Calculated properties

Task: estimate the DFT-LDA result for a 2D sheet of HfSSe (C2/m, #12) (1-layer-thick film).
Answer: calculated minimum vertical band gap 0.553 eV

Q: What does PBE+D3(BJ) give for a 2D sheet of 1T-HfSe$_{2}$ (P$\bar{3}$m1, #164) (1-layer-thick film)?
A: The calculated minimum vertical band gap is 1.460 eV.
Experiment gives bulk HfSe2 (1T, P-3m1) a smallest direct gap of 2.02 eV (reflectivity).